GeSn2N4 (space group P21/m), (010) surface, 6.6 Å film; PBEsol; E_surf 1.6 J/m2
Pt, (001) film, about 10 Å thick, with Ni for the outermost Pt; LDA; DOS near EF (about ±0.2 eV) 1.737 states/eV per atom; spin polarisation near the Fermi level -52.57 %; largest atomic spin magnetic moment 0.920 μ_B
ZrBr3 (space group P63/mcm), neutral Br vacancy, 24-atom cell; PBE+D3(BJ); mean outward relaxation of the nearest neighbours around the defect 0.103 angstrom; displacement d_max of the most displaced host atom 0.152 angstrom
monoclinic HfTiO4 (space group No. 13), (010)-oriented surface, 11.2 Å thick; PBE; mean distance to the closest neighbouring atom 1.892 angstrom; vertical distance between the film's topmost and bottommost nuclei 9.749 angstrom; min. internuclear distance 1.836 angstrom
InBr (space group Cmcm), (010) surface, 18.1 Å film; r2SCAN; EA 3.2 eV
monoclinic GeSi3O8 (space group No. 5), B(Si) defect (site 1 of 2), on 1 of 6 sublattice sites; HSE06@PBE; calculated largest spacing between adjacent energy levels near the Fermi level 5.497 eV; calculated E_gap (HOMO-LUMO) 1.078 eV; total spin moment ms of the cell 1 μ_B; largest atomic spin magnetic moment 0.159 μ_B
InAlSb2 (space group P-4m2), neutral Sb vacancy, 32-atom cell, from the pure elements; PBEsol (remark: doubtful); E_form 2.6 eV
rhombohedral Al2CTe (space group No. 160), (11-20)-oriented surface, 7.3 Å thick; HSE06; calculated energy band gap 1.5 eV
trigonal AgCuBr2 (space group No. 156), (11-20)-oriented surface, 6.3 Å thick; PBE; mean distance to the closest neighbouring atom 2.471 angstrom; vertical distance between the film's topmost and bottommost nuclei 4.747 angstrom; min. internuclear distance 2.396 angstrom
orthorhombic CoNiSi2 (space group No. 26); r2SCAN (remark: doubtful: it includes the strain energy of another functional's geometry); ΔEf -0.5 eV/atom
tetragonal TiGeSb (space group No. 129), (100)-oriented surface, 7.4 Å thick; PBEsol; WF 4.3 eV
triclinic TiSnSe4O12 (space group No. 2); SevenNet-0 (machine-learned potential); incompressibility 29 GPa
tetragonal Sc2AsPO8 (space group No. 119); PBE; volume per atom 11 A^3/atom
MgZnO2 (space group R3m); rigid-ion Morse (force field); volume per atom 12 A^3/atom
trigonal BaCd2Sb2 (space group No. 164), (11-20)-oriented surface, 7.3 Å thick; PBE+D4 (remark: doubtful: it includes the strain energy of another functional's geometry); E_surf 0.6 J/m2
monoclinic HfZrS4 (space group No. 10), 2D sheet, 2-layer slab; vdW-DF-cx; harmonic average of the effective mass of holes over crystal directions 0.250 m_0
trigonal Ga3AlAs4 (space group No. 156), V(Ga)^0 defect (site 2 of 3), 32-atom cell, chemical potentials of the pure elements; PBE (remark: doubtful); E_form 3.1 eV
rhombohedral GaAl3O6 (space group No. 146), V(Al)^0 defect (site 1 of 3), supercell of 40 atoms; PBEsol; total spin moment ms of the cell 3 μ_B; largest atomic spin magnetic moment 0.345 μ_B
trigonal SnGe2Se3 (space group No. 156), (11-20)-oriented surface, 8.0 Å thick; AM05; E_vac − E_VBM 4.7 eV
orthorhombic TiB (space group No. 62); r2SCAN; a 6.102 angstrom; unit-cell parameter b 3.048 angstrom; cell parameter along the c axis 4.557 angstrom; vs experiment: a = 6.12, b = 3.06, c = 4.56 Å (diffraction, on the paper's own axes)
trigonal WMoSi2 (space group No. 164), (10-10)-oriented surface, 5.4 Å thick; PET-OMAD-S (machine-learned potential); E_surf 2.2 J/m2
rock-salt HfN (space group Fm-3m), (001) surface, 13.5 Å film; r2SCAN; E_surf 1.6 J/m2
tetragonal BaCaW2O8 (space group No. 82); PBE; harmonic average of the effective mass of holes over crystal directions 2.658 m_0; formation energy referenced to the I41/a phases of CaWO4 and BaWO4 35.32 meV per atom
monoclinic Ta3Si5Ge (space group No. 5); MACE-MPA-0 (machine-learned potential); volume per atom 15 A^3/atom